Simulation summary

crystal  symmetry  case  functional  computed band gap [eV]  experiment
wurtz-stannite MnCu2SiS4  -  -  optB86b-vdW+U  1.84  -
In7AlP8  R3m  on the lattice of In7AlAs8  HSE06  0.94  -
α-silver gallate  -  -  TASK  1.67  optical gap 2.4 eV (powder, optical onset)
Sc4Se4TeS  C2/m  -  HSE06  1.44  -